DFT (r2SCAN) gives hexagonal Co₆SrAs₄ (space group No. 187) a largest spin magnetic moment in an atom-centered sphere of 1.24 μ_B.
r²SCAN+U predicts that orthorhombic Sn₂CrSrF₈ (space group No. 47) has a largest spin magnetic moment in an atom-centered sphere of 3.23 μ_B.
DFT (r2SCAN) predicts that Co2MnIn (space group P4/mmm) has a largest spin magnetic moment in an atom-centered sphere of 3.35 μ_B.
r²SCAN+rVV10 gives tetragonal UCl₄F (space group No. 87) a largest spin magnetic moment in an atom-centered sphere of 1.00 μ_B.
r²SCAN+U predicts that monoclinic MoYO₄ (space group No. 15) has a largest spin magnetic moment in an atom-centered sphere of 0.49 μ_B.
DFT (r2SCAN) gives orthorhombic MnCr₃B₄ (space group No. 25) a largest spin magnetic moment in an atom-centered sphere of 2.26 μ_B.
DFT (r2SCAN) gives Sc4MgIn5 (space group P4/mmm) a largest spin magnetic moment in an atom-centered sphere of 0.42 μ_B.
r²SCAN+rVV10 gives monoclinic MnS₂C₂N₂ (space group No. 12) a largest spin magnetic moment in an atom-centered sphere of 3.93 μ_B. In the lab, it shows an ordered moment of 4.02 μB (for Mn, 1.5 K, neutron powder diffraction).